Relaxed structures from a DFT study of Au on Y's site in YOF (R-3m)

They can include metastable forms and reference structures, such as a clean host or a free molecule. Learned potentials proposed many of the starting structures, and made any amorphous part.

A periodic cell (AuF22O22Y21, charge +3, atomic moments summing to 0.9 μB), relaxed in r2SCAN with forces of up to 0.31 eV/Å left:
66
Lattice="7.5924 -6.5752 0 -7.5924 -2.1917 6.2998 -1.8981 -7.6711 -6.2998" pbc="T T T"
F -0.094 -8.704 -5.523
Y 3.712 -13.137 -4.563
Y -1.908 -9.859 -4.523
Y 1.844 -9.932 -4.486
O 3.768 -11.028 -3.957
O 1.894 -14.202 -3.916
O -0.086 -10.938 -3.882
O 1.803 -7.617 -3.941
O -1.903 -7.58 -3.759
O 0.786 -7.12 -2.95
O -5.737 -9.872 -2.259
O 5.689 -9.781 -2.253
O -0.047 -13.127 -2.211
O 1.985 -9.877 -2.244
O -3.831 -6.624 -2.209
O 3.806 -6.603 -2.227
O -1.945 -9.654 -2.145
Au -1.926 -7.735 -1.791
Y 3.864 -10.95 -1.7
Y -5.752 -7.71 -1.659
Y 5.734 -7.612 -1.71
Y 0.039 -4.216 -1.69
Y -3.889 -10.948 -1.587
Y 0.06 -10.934 -1.61
Y 2.125 -7.797 -1.402
F -1.603 -5.735 -1.29
F 1.93 -12.026 -0.66
F -7.618 -8.769 -0.709
F 1.694 -5.567 -0.707
F -5.735 -12.028 -0.583
F -1.966 -11.927 -0.646
F 0.223 -8.809 -0.553
F 0.024 -2.178 -0.644
F -4.085 -8.911 -0.509
F 3.927 -8.806 -0.527
F -1.968 -7.728 0.324
F -3.589 -4.479 0.636
F -1.95 -14.246 0.672
F -5.786 -7.611 0.747
F -0.123 -4.354 0.692
F 3.671 -4.394 0.726
F -0.006 -11.036 0.761
F 2.004 -7.627 0.841
F 5.798 -7.617 0.794
F -3.922 -10.959 0.937
Y -7.692 -8.631 1.523
Y -1.935 -12.012 1.789
Y 0.042 -8.787 1.757
Y 3.851 -8.761 1.839
Y -3.759 -8.723 1.762
Y -5.683 -5.494 1.761
Y 1.847 -5.471 1.833
Y -1.896 -5.438 1.863
O 1.949 -9.892 2.273
O -1.881 -9.786 2.291
O -3.761 -6.595 2.32
O -0.055 -6.59 2.297
O -7.652 -6.605 2.391
O -1.84 -3.26 2.45
O 0.025 -8.754 4.037
O -5.667 -5.465 4.024
O -1.948 -5.471 4.085
Y -3.82 -6.599 4.605
Y -0.047 -6.558 4.574
Y -5.691 -3.285 4.574
F -1.94 -7.661 5.674

A periodic cell (AuF22O22Y21, charge +3, atomic moments summing to 2.7 μB), relaxed in r2SCAN with forces of up to 0.36 eV/Å left:
66
Lattice="7.5924 -6.5752 0 -7.5924 -2.1917 6.2998 -1.8981 -7.6711 -6.2998" pbc="T T T"
F 0.122 -8.696 -5.516
Y 3.721 -13.181 -4.593
Y -1.887 -9.87 -4.559
Y 1.858 -10.052 -4.534
O 3.788 -11.06 -3.981
O -1.899 -7.602 -4.05
O 1.899 -14.224 -3.918
O -0.059 -10.971 -3.918
O 1.42 -7.407 -3.528
O 0.434 -6.898 -2.686
O -5.709 -9.874 -2.262
O 1.98 -9.862 -2.284
O -1.886 -9.739 -2.253
O -0.035 -13.114 -2.186
O 5.693 -9.806 -2.241
O -3.766 -6.658 -2.244
Au -2.003 -7.755 -1.851
Y -3.84 -10.956 -1.701
Y 3.877 -11 -1.708
Y -5.709 -7.705 -1.678
Y 5.734 -7.632 -1.719
Y 0.019 -4.235 -1.67
Y 0.041 -10.927 -1.634
Y 2.119 -7.816 -1.378
F -1.627 -5.685 -1.056
F 1.957 -12.07 -0.667
F -7.614 -8.763 -0.739
F 1.757 -5.574 -0.732
F -5.629 -12.075 -0.615
F -2.051 -11.856 -0.57
F 0.178 -8.788 -0.578
F 3.887 -8.829 -0.56
F 0.063 -2.16 -0.632
F -3.942 -8.929 -0.537
F -1.963 -14.16 0.597
F -3.621 -4.469 0.633
F 0.012 -11.047 0.728
F 5.726 -7.67 0.725
F -1.89 -7.628 0.72
F -0.05 -4.361 0.687
F 3.69 -4.426 0.702
F -5.734 -7.74 0.784
F 2.005 -7.646 0.837
F -4.121 -10.807 1.217
Y -7.779 -8.594 1.453
Y -3.629 -8.65 1.71
Y -1.946 -12.004 1.792
Y 0.035 -8.771 1.753
Y 3.857 -8.786 1.818
Y -5.686 -5.491 1.757
Y -1.87 -5.481 1.777
Y 1.866 -5.486 1.838
O 1.949 -9.899 2.278
O -1.84 -9.831 2.299
O 0.01 -6.578 2.311
O -3.793 -6.547 2.332
O -7.656 -6.61 2.376
O -1.836 -3.272 2.378
O -3.812 -8.832 4.002
O 0.027 -8.763 4.037
O -5.682 -5.468 4.036
O -1.916 -5.485 4.02
Y -0.044 -6.562 4.542
Y -3.812 -6.589 4.57
Y -5.67 -3.29 4.559
F -1.952 -7.678 5.638

A periodic cell (AuF44O44Y43), relaxed in r2SCAN:
132
Lattice="-1.8981 -1.0959 12.5995 -11.3886 2.1917 -6.2998 3.7962 -10.9587 -6.2998" pbc="T T T"
O -7.552 -8.798 -10.285
O -5.659 -7.62 -8.609
O -7.58 -4.36 -8.626
Au -6.85 -9.204 -8.515
Y -3.694 -8.768 -8.024
Y -5.742 -5.444 -8.001
F -1.877 -9.872 -6.991
F -3.793 -6.601 -7.007
F -9.474 -3.298 -6.976
F -7.575 -6.418 -6.929
F -3.797 -8.794 -5.635
F 0.005 -8.783 -5.599
F -9.523 -5.484 -5.586
F -5.632 -5.471 -5.595
F -1.899 -5.486 -5.616
F -7.589 -2.196 -5.601
F -9.506 1.09 -5.602
F -7.583 -8.777 -5.464
Y -7.586 -6.622 -4.61
Y -3.776 -6.578 -4.559
Y 0.008 -6.588 -4.561
Y -9.471 -3.341 -4.576
Y -5.682 -3.303 -4.554
Y -7.59 -0.014 -4.559
Y -5.718 -9.855 -4.53
Y -1.903 -9.884 -4.548
Y 1.845 -9.843 -4.512
O -5.653 -7.665 -3.996
O -1.893 -7.689 -4.011
O 1.92 -7.639 -4.048
O -7.572 -4.408 -4.013
O -3.776 -4.386 -3.989
O -9.494 -1.134 -4
O -5.7 -1.101 -3.995
O 1.734 -9.779 -2.364
O -5.691 -9.869 -2.278
O -1.891 -9.879 -2.286
O -7.578 -6.606 -2.295
O -3.767 -6.579 -2.281
O 0.01 -6.598 -2.291
O -9.471 -3.339 -2.292
O -5.677 -3.302 -2.279
O -1.878 -3.295 -2.281
O -11.421 -0.066 -2.315
O -7.601 -0.004 -2.267
O -3.787 -0.017 -2.291
Y -9.488 -7.686 -1.745
Y -5.667 -7.67 -1.749
Y -1.873 -7.694 -1.732
Y 1.926 -7.728 -1.729
Y -7.567 -4.434 -1.743
Y -3.77 -4.397 -1.727
Y 0.013 -4.423 -1.748
Y -9.444 -1.206 -1.731
Y -5.675 -1.115 -1.732
Y -1.879 -1.096 -1.746
F -7.567 -8.775 -0.684
F -3.786 -8.78 -0.679
F -9.48 -5.521 -0.677
F -5.681 -5.496 -0.684
F -1.884 -5.489 -0.671
F -7.591 -2.223 -0.703
F -3.766 -2.19 -0.67
F 0.016 -2.224 -0.689
F -0.031 -8.759 -0.636
F -9.527 1.106 -0.632
F -0.026 -10.944 0.711
F -9.475 -7.754 0.71
F -5.672 -7.673 0.678
F -1.915 -7.67 0.709
F -7.585 -4.394 0.675
F -3.797 -4.399 0.693
F 0.009 -4.415 0.68
F -9.477 -1.089 0.66
F -5.719 -1.116 0.664
F -1.821 -1.081 0.709
Y -7.513 -8.713 1.648
Y -0.012 -2.305 1.649
Y -3.767 -8.775 1.732
Y 0.001 -8.777 1.739
Y -9.486 -5.475 1.721
Y -5.691 -5.47 1.748
Y -11.388 -2.205 1.731
Y -7.597 -2.192 1.736
Y -3.805 -2.206 1.729
Y -1.909 -5.503 1.752
O -5.681 -9.858 2.297
O -1.899 -9.873 2.307
O 1.88 -9.863 2.305
O -7.575 -6.585 2.283
O -3.808 -6.586 2.308
O -0.01 -6.574 2.308
O -9.487 -3.282 2.274
O -5.708 -3.292 2.285
O -1.89 -3.31 2.285
O -11.382 -0.039 2.305
O -7.598 -0.007 2.301
O -3.825 -0.048 2.255
O -3.77 -8.774 4.013
O 0.001 -8.769 4.02
O -5.707 -5.475 4.022
O -1.915 -5.482 4.027
O -11.386 -2.214 4.01
O -7.6 -2.197 4.011
O -3.82 -2.224 3.98
Y -1.868 -9.878 4.575
Y -3.806 -6.571 4.578
Y -0.013 -6.589 4.571
Y -9.496 -3.293 4.561
Y -5.707 -3.285 4.569
Y -1.959 -3.272 4.599
Y -11.382 -0.021 4.554
Y -7.578 -0.009 4.572
Y -3.745 -0.009 4.578
F 0 -10.967 5.603
F -1.899 -7.685 5.622
F -7.606 -4.385 5.626
F -3.809 -4.381 5.628
F 0.019 -4.377 5.58
F -9.496 -1.102 5.63
F -5.699 -1.118 5.627
F -2.03 -1.196 5.67
F 0.007 -6.559 6.961
F -5.7 -3.3 7
F -1.88 -3.347 7.002
F -7.594 -0.009 6.997
Y -3.785 -4.388 8.048
Y -5.682 -1.106 8.034
Y -1.87 -1.087 7.991
O -1.893 -5.504 8.595
O -3.783 -2.199 8.588
O -1.878 -1.109 10.313

A periodic cell (AuF44O44Y43, charge +2), relaxed in r2SCAN:
132
Lattice="-1.8981 -1.0959 12.5995 -11.3886 2.1917 -6.2998 3.7962 -10.9587 -6.2998" pbc="T T T"
O -7.601 -8.775 -10.672
O -7.56 -4.309 -8.622
O -5.685 -7.64 -8.519
Au -6.948 -9.158 -8.155
Y -3.67 -8.771 -8.009
Y -5.724 -5.448 -7.993
F -1.877 -9.874 -6.981
F -3.772 -6.597 -7.001
F -7.705 -6.464 -7.001
F -9.456 -3.255 -6.967
F -3.766 -8.784 -5.604
F -0.008 -8.774 -5.647
F -9.61 -5.453 -5.61
F -5.676 -5.508 -5.633
F -1.879 -5.505 -5.607
F -7.603 -2.177 -5.582
F -9.512 1.094 -5.56
F -7.547 -8.8 -5.5
Y 1.794 -9.814 -4.808
Y -7.569 -6.628 -4.618
Y -3.775 -6.58 -4.573
Y -5.697 -3.302 -4.556
Y -5.708 -9.862 -4.499
Y -1.909 -9.873 -4.511
Y 0 -6.576 -4.533
Y -9.475 -3.331 -4.535
Y -7.597 -0.013 -4.537
O -5.651 -7.666 -3.994
O -1.866 -7.694 -3.997
O -7.593 -4.427 -4.034
O -3.793 -4.397 -4.008
O -9.524 -1.124 -3.963
O -5.703 -1.103 -3.989
O 1.888 -7.814 -3.886
O 3.146 -10.63 -3.083
O -5.711 -9.855 -2.26
O -7.567 -6.604 -2.304
O -3.757 -6.584 -2.296
O 0.007 -6.538 -2.25
O -9.452 -3.327 -2.275
O -5.699 -3.31 -2.297
O -1.899 -3.284 -2.3
O -7.592 -0.013 -2.274
O -3.789 -0.014 -2.288
O -1.932 -9.887 -2.234
O -11.416 -0.062 -2.188
Y -9.453 -7.672 -1.76
Y -1.893 -1.108 -1.777
Y -5.665 -7.659 -1.744
Y -1.889 -7.667 -1.746
Y 1.961 -7.481 -1.661
Y -7.565 -4.438 -1.741
Y -3.79 -4.389 -1.735
Y -0.02 -4.364 -1.744
Y -9.425 -1.219 -1.696
Y -5.674 -1.122 -1.729
F 0.454 -9.033 -1.119
F -7.592 -8.765 -0.651
F -3.794 -8.746 -0.658
F -9.479 -5.482 -0.696
F -5.666 -5.491 -0.683
F -1.913 -5.478 -0.655
F -7.55 -2.208 -0.655
F -3.816 -2.217 -0.696
F -0.014 -2.197 -0.65
F -9.371 1.041 -0.63
F -1.716 -7.769 0.586
F -0.087 -10.881 0.694
F -5.685 -7.662 0.685
F -9.51 -7.622 0.667
F -7.593 -4.423 0.695
F -3.787 -4.369 0.723
F 0.014 -4.414 0.683
F -9.483 -1.087 0.679
F -5.627 -1.059 0.748
F -1.97 -1.116 0.662
Y -3.763 -8.78 1.719
Y -7.477 -8.695 1.668
Y -9.467 -5.478 1.734
Y -5.675 -5.472 1.74
Y -0.008 -2.34 1.681
Y -11.386 -2.197 1.744
Y -7.592 -2.189 1.748
Y -3.794 -2.212 1.74
Y 0.021 -8.781 1.794
Y -1.886 -5.496 1.756
O -1.908 -9.862 2.31
O 1.908 -9.863 2.284
O -5.685 -9.835 2.319
O -7.575 -6.601 2.311
O -3.756 -6.604 2.264
O -0.012 -6.571 2.345
O -9.486 -3.271 2.281
O -5.713 -3.301 2.284
O -1.872 -3.302 2.318
O -11.387 -0.029 2.318
O -7.594 0 2.318
O -3.693 0.069 2.42
O -3.768 -8.767 4.008
O 0.014 -8.785 4.017
O -5.692 -5.504 4.008
O -1.913 -5.475 4.039
O -3.85 -2.27 3.986
O -11.402 -2.191 4.023
O -7.597 -2.186 4.021
Y -1.895 -9.866 4.539
Y -3.785 -6.583 4.574
Y -0.005 -6.592 4.593
Y -5.737 -3.34 4.568
Y -1.957 -3.297 4.623
Y -9.485 -3.232 4.569
Y -11.408 -0.002 4.574
Y -7.629 0 4.594
Y -3.938 -0.159 4.651
F 0.002 -10.966 5.567
F -1.88 -7.686 5.625
F 0.028 -4.452 5.631
F -7.611 -4.391 5.628
F -3.818 -4.398 5.637
F -9.512 -1.083 5.642
F -5.722 -1.148 5.631
F -2.057 -1.06 5.605
F -5.713 -3.302 6.997
F -1.877 -3.293 6.971
F -7.603 -0.006 7.003
F 0.01 -6.674 7.052
Y -3.805 -4.388 8.026
Y -1.864 -1.086 7.991
Y -5.705 -1.11 8.053
O -1.901 -5.487 8.587
O -3.788 -2.186 8.558
O -1.892 -1.098 10.305

A periodic cell (AuF44O44Y43, charge -2), relaxed in r2SCAN:
132
Lattice="-1.8981 -1.0959 12.5995 -11.3886 2.1917 -6.2998 3.7962 -10.9587 -6.2998" pbc="T T T"
O -7.597 -8.831 -10.89
O -7.591 -4.333 -8.672
O -5.583 -7.666 -8.579
Au -7.596 -7.951 -8.434
Y -3.8 -8.818 -8.016
Y -5.724 -5.474 -8.028
F -1.899 -9.887 -6.976
F -3.766 -6.578 -6.981
F -9.471 -3.3 -6.987
F -7.593 -5.906 -6.673
F -9.344 1.021 -5.693
F -0.003 -8.783 -5.62
F -3.749 -8.729 -5.58
F -5.533 -5.456 -5.551
F -1.887 -5.484 -5.593
F -7.572 -2.217 -5.63
F -7.599 -8.729 -5.476
Y -1.893 -9.874 -4.55
Y 1.911 -9.905 -4.596
Y -5.724 -9.845 -4.614
Y -9.499 -3.294 -4.556
Y -5.688 -3.318 -4.569
Y -7.571 -0.021 -4.584
Y -7.605 -6.6 -4.547
Y -3.77 -6.576 -4.548
Y 0.017 -6.593 -4.544
O -5.671 -7.655 -3.989
O -1.866 -7.685 -3.98
O 1.893 -7.695 -4.006
O -7.603 -4.392 -4.006
O -3.758 -4.371 -3.971
O -9.443 -1.11 -4.049
O -5.667 -1.123 -4.02
O -11.396 -0.166 -2.385
O -5.701 -9.865 -2.297
O -1.909 -9.884 -2.282
O 1.78 -9.862 -2.273
O -7.602 -6.584 -2.272
O -3.779 -6.588 -2.274
O 0.014 -6.579 -2.267
O -9.504 -3.271 -2.303
O -5.708 -3.311 -2.305
O -1.884 -3.284 -2.277
O -7.557 -0.024 -2.33
O -3.795 -0.011 -2.286
Y -5.698 -1.121 -1.751
Y -9.53 -1.042 -1.757
Y -9.506 -7.671 -1.733
Y -5.692 -7.678 -1.739
Y -1.88 -7.69 -1.719
Y 1.926 -7.662 -1.72
Y -7.615 -4.378 -1.747
Y -3.794 -4.389 -1.731
Y 0.008 -4.388 -1.725
Y -1.885 -1.098 -1.736
F -7.595 -8.774 -0.691
F -3.8 -8.781 -0.683
F -0.034 -8.771 -0.679
F -5.704 -5.49 -0.695
F -1.896 -5.484 -0.677
F -9.513 -5.432 -0.731
F -7.585 -2.2 -0.692
F -3.855 -2.243 -0.73
F 0.002 -2.197 -0.702
F -9.321 1.006 -0.617
F -9.494 -7.557 0.63
F -2.055 -1.158 0.605
F -0.055 -10.922 0.719
F -5.698 -7.686 0.672
F -1.922 -7.675 0.7
F -7.609 -4.401 0.666
F -3.826 -4.417 0.673
F 0.003 -4.406 0.679
F -9.507 -1.13 0.694
F -5.702 -1.105 0.679
F 1.738 -7.65 0.763
Y -7.616 -8.805 1.696
Y -9.496 -5.487 1.718
Y -5.72 -5.504 1.732
Y -11.39 -2.194 1.731
Y -7.609 -2.192 1.712
Y -3.824 -2.209 1.718
Y 0.001 -2.223 1.728
Y -3.817 -8.782 1.75
Y -0.032 -8.758 1.755
Y -1.924 -5.473 1.754
O -5.692 -9.88 2.285
O -1.931 -9.872 2.312
O 1.859 -9.85 2.311
O -7.595 -6.596 2.283
O -3.817 -6.59 2.301
O -0.051 -6.556 2.325
O -9.492 -3.274 2.27
O -5.725 -3.319 2.266
O -1.952 -3.301 2.25
O -11.39 -0.015 2.287
O -7.602 0.001 2.275
O -3.807 -0.017 2.294
O -3.8 -8.779 4.02
O -0.029 -8.762 4.024
O -5.711 -5.49 4.009
O -1.929 -5.469 4.023
O -11.383 -2.198 4.016
O -7.577 -2.202 3.982
O -3.838 -2.219 3.974
Y -9.481 -3.288 4.545
Y -7.603 -0.009 4.543
Y -1.913 -9.87 4.572
Y -3.811 -6.579 4.575
Y -0.019 -6.55 4.567
Y -5.699 -3.307 4.55
Y -1.871 -3.238 4.552
Y -3.801 -0.054 4.587
Y -11.392 -0.001 4.561
F -0.002 -10.958 5.607
F -1.915 -7.674 5.628
F -7.603 -4.394 5.602
F -3.818 -4.393 5.627
F -0.007 -4.415 5.643
F -9.423 -1.13 5.565
F -5.702 -1.126 5.622
F -2.082 -1.201 5.693
F -0.011 -6.596 6.998
F -5.695 -3.311 6.981
F -1.889 -3.342 7.013
F -7.58 -0.006 6.979
Y -3.779 -4.381 8.039
Y -5.688 -1.105 8.038
Y -1.876 -1.077 7.992
O -1.894 -5.5 8.613
O -3.792 -2.191 8.581
O -1.895 -1.094 10.301

A periodic cell (AuF44O44Y43, charge -1, atomic moments summing to 0.9 μB), relaxed in r2SCAN with forces of up to 0.11 eV/Å left:
132
Lattice="-1.8981 -1.0959 12.5995 -11.3886 2.1917 -6.2998 3.7962 -10.9587 -6.2998" pbc="T T T"
O -7.584 -8.774 -10.531
O -5.625 -7.583 -8.592
O -7.579 -4.361 -8.619
Au -6.977 -9.124 -8.478
Y -3.76 -8.783 -8.022
Y -5.728 -5.455 -8.006
F -1.889 -9.876 -6.987
F -3.776 -6.575 -6.977
F -9.47 -3.293 -6.971
F -7.578 -6.394 -6.912
F -0.005 -8.77 -5.605
F -3.737 -8.731 -5.583
F -9.534 -5.475 -5.579
F -5.632 -5.465 -5.582
F -1.884 -5.478 -5.602
F -7.586 -2.193 -5.6
F -9.443 1.061 -5.634
F -7.566 -8.781 -5.493
Y -5.705 -9.854 -4.553
Y -7.582 -6.614 -4.603
Y -3.769 -6.573 -4.552
Y 0.018 -6.581 -4.55
Y -9.48 -3.31 -4.566
Y -5.68 -3.299 -4.558
Y -7.587 -0.006 -4.569
Y -1.895 -9.873 -4.548
Y 1.863 -9.848 -4.531
O -5.656 -7.662 -3.992
O -1.874 -7.671 -3.986
O 1.919 -7.642 -4.038
O -7.583 -4.398 -4.016
O -3.772 -4.379 -3.986
O -9.491 -1.111 -4.006
O -5.68 -1.105 -4.011
O 1.756 -9.788 -2.361
O -5.683 -9.866 -2.274
O -1.891 -9.87 -2.282
O -7.582 -6.593 -2.292
O -3.773 -6.575 -2.275
O 0.018 -6.586 -2.278
O -9.478 -3.299 -2.295
O -5.689 -3.301 -2.293
O -1.877 -3.289 -2.277
O -11.437 -0.104 -2.3
O -7.564 -0.017 -2.315
O -3.787 -0.007 -2.291
Y -9.485 -7.677 -1.737
Y -5.678 -7.67 -1.74
Y -1.87 -7.685 -1.72
Y 1.933 -7.727 -1.729
Y -7.583 -4.407 -1.747
Y -3.781 -4.387 -1.725
Y 0.017 -4.41 -1.73
Y -9.461 -1.125 -1.73
Y -5.679 -1.111 -1.74
Y -1.883 -1.091 -1.737
F -7.573 -8.774 -0.678
F -3.785 -8.772 -0.675
F -9.486 -5.47 -0.703
F -5.689 -5.485 -0.687
F -1.886 -5.483 -0.671
F -7.59 -2.2 -0.702
F -3.8 -2.207 -0.698
F 0.011 -2.202 -0.68
F -0.025 -8.755 -0.64
F -9.268 0.966 -0.534
F -0.03 -10.929 0.719
F -5.679 -7.667 0.68
F -1.913 -7.666 0.711
F -9.469 -7.646 0.662
F -7.591 -4.384 0.671
F -3.801 -4.401 0.687
F 0.006 -4.402 0.685
F -9.495 -1.158 0.71
F -5.712 -1.11 0.669
F -1.916 -1.128 0.665
Y -3.786 -8.77 1.743
Y -0.005 -8.765 1.745
Y -7.548 -8.733 1.684
Y -9.484 -5.476 1.722
Y -5.698 -5.477 1.743
Y -0.01 -2.253 1.686
Y -11.382 -2.206 1.739
Y -7.595 -2.193 1.732
Y -3.808 -2.202 1.721
Y -1.911 -5.491 1.753
O -5.684 -9.857 2.292
O -1.907 -9.866 2.312
O 1.885 -9.857 2.298
O -7.582 -6.571 2.282
O -3.808 -6.582 2.309
O -0.01 -6.564 2.311
O -9.484 -3.29 2.297
O -5.709 -3.3 2.282
O -1.905 -3.306 2.277
O -11.377 -0.031 2.308
O -7.592 -0.004 2.298
O -3.821 -0.037 2.262
O -3.788 -8.774 4.021
O -0.001 -8.764 4.02
O -5.7 -5.472 4.019
O -1.916 -5.482 4.025
O -11.383 -2.203 4.02
O -7.59 -2.196 4.004
O -3.822 -2.22 3.975
Y -1.885 -9.87 4.576
Y -3.807 -6.576 4.58
Y -0.007 -6.569 4.573
Y -9.49 -3.294 4.567
Y -5.7 -3.284 4.565
Y -1.944 -3.272 4.589
Y -11.378 -0.007 4.567
Y -7.574 -0.006 4.571
Y -3.74 -0.005 4.569
F 0.002 -10.961 5.607
F -1.898 -7.677 5.622
F -7.599 -4.377 5.629
F -3.808 -4.384 5.632
F 0.008 -4.392 5.607
F -9.464 -1.111 5.607
F -5.692 -1.112 5.626
F -2.055 -1.198 5.683
F 0.004 -6.565 6.976
F -5.687 -3.299 6.994
F -1.881 -3.343 7.013
F -7.585 -0.002 6.994
Y -3.782 -4.382 8.05
Y -5.679 -1.101 8.034
Y -1.863 -1.083 7.998
O -1.892 -5.496 8.61
O -3.78 -2.193 8.589
O -1.881 -1.101 10.312

A periodic cell (AuF44O44Y43, charge +1, atomic moments summing to 0.8 μB), relaxed in r2SCAN:
132
Lattice="-1.8981 -1.0959 12.5995 -11.3886 2.1917 -6.2998 3.7962 -10.9587 -6.2998" pbc="T T T"
O -7.576 -8.786 -10.262
O -5.667 -7.616 -8.603
O -7.593 -4.336 -8.617
Au -6.847 -9.203 -8.505
Y -3.688 -8.757 -8.015
Y -5.737 -5.44 -7.996
F -1.873 -9.859 -6.983
F -3.797 -6.59 -7.009
F -9.47 -3.275 -6.965
F -7.61 -6.421 -6.945
F -3.787 -8.782 -5.628
F 0.019 -8.78 -5.612
F -9.532 -5.454 -5.586
F -5.647 -5.469 -5.603
F -1.897 -5.485 -5.613
F -7.59 -2.179 -5.593
F -9.522 1.107 -5.582
F -7.58 -8.767 -5.467
Y 1.879 -9.861 -4.641
Y -7.578 -6.611 -4.603
Y -3.78 -6.566 -4.557
Y -1.904 -9.865 -4.54
Y -5.718 -9.843 -4.527
Y -0.002 -6.58 -4.55
Y -9.47 -3.321 -4.549
Y -5.687 -3.291 -4.548
Y -7.59 -0.003 -4.547
O -5.652 -7.654 -3.994
O -1.883 -7.682 -4
O 1.888 -7.726 -3.968
O -7.575 -4.397 -4.006
O -3.782 -4.378 -3.992
O -9.495 -1.121 -3.984
O -5.703 -1.089 -3.983
O -5.698 -9.855 -2.275
O -1.893 -9.879 -2.273
O 1.834 -9.802 -2.342
O -7.575 -6.594 -2.294
O -3.762 -6.57 -2.279
O 0.019 -6.567 -2.275
O -9.465 -3.329 -2.273
O -5.677 -3.29 -2.274
O -1.885 -3.282 -2.288
O -11.417 -0.066 -2.297
O -7.6 0.008 -2.256
O -3.784 -0.003 -2.285
Y -9.478 -7.669 -1.761
Y -1.882 -1.093 -1.765
Y -5.665 -7.657 -1.745
Y -1.875 -7.676 -1.722
Y 1.945 -7.603 -1.665
Y -7.562 -4.423 -1.733
Y -3.775 -4.385 -1.724
Y 0 -4.388 -1.747
Y -9.435 -1.2 -1.71
Y -5.672 -1.104 -1.722
F -7.576 -8.763 -0.675
F -3.784 -8.765 -0.675
F 0.027 -8.778 -0.699
F -9.481 -5.517 -0.668
F -5.68 -5.485 -0.677
F -1.887 -5.473 -0.667
F -7.57 -2.207 -0.679
F -3.765 -2.177 -0.662
F 0.008 -2.206 -0.682
F -9.519 1.115 -0.632
F -0.036 -10.934 0.708
F -9.483 -7.737 0.711
F -5.679 -7.662 0.686
F -1.885 -7.671 0.693
F -7.594 -4.394 0.69
F -3.796 -4.377 0.703
F 0.008 -4.401 0.688
F -9.474 -1.079 0.668
F -5.677 -1.082 0.702
F -1.829 -1.073 0.704
Y -3.768 -8.764 1.73
Y 0 -8.764 1.744
Y -7.505 -8.706 1.654
Y -9.483 -5.47 1.733
Y -5.689 -5.461 1.747
Y -0.006 -2.305 1.659
Y -11.388 -2.194 1.736
Y -7.595 -2.18 1.742
Y -3.802 -2.198 1.739
Y -1.907 -5.492 1.755
O -1.9 -9.861 2.304
O -5.682 -9.845 2.305
O 1.882 -9.847 2.294
O -7.587 -6.575 2.293
O -3.8 -6.577 2.304
O -0.008 -6.562 2.321
O -9.486 -3.276 2.279
O -5.703 -3.282 2.29
O -1.895 -3.292 2.297
O -11.384 -0.029 2.307
O -7.594 0.007 2.305
O -3.763 0.016 2.32
O -3.768 -8.761 4.013
O 0.002 -8.765 4.019
O -5.71 -5.475 4.019
O -1.913 -5.47 4.032
O -11.39 -2.199 4.014
O -7.599 -2.181 4.018
O -3.834 -2.213 3.993
Y -1.876 -9.861 4.564
Y -3.802 -6.563 4.578
Y -0.012 -6.584 4.58
Y -9.491 -3.256 4.569
Y -5.721 -3.295 4.574
Y -1.956 -3.271 4.606
Y -3.827 -0.06 4.623
Y -11.389 -0.004 4.558
Y -7.598 0.007 4.578
F 0.008 -10.96 5.609
F -1.896 -7.676 5.628
F -7.613 -4.38 5.623
F -3.813 -4.373 5.627
F 0.02 -4.393 5.603
F -9.507 -1.083 5.639
F -5.7 -1.109 5.629
F -2.019 -1.13 5.633
F 0.009 -6.61 7.006
F -5.71 -3.288 6.997
F -1.882 -3.313 6.987
F -7.596 -0.001 7
Y -3.793 -4.379 8.039
Y -5.692 -1.098 8.046
Y -1.866 -1.076 7.991
O -1.897 -5.49 8.59
O -3.786 -2.189 8.58
O -1.883 -1.093 10.308
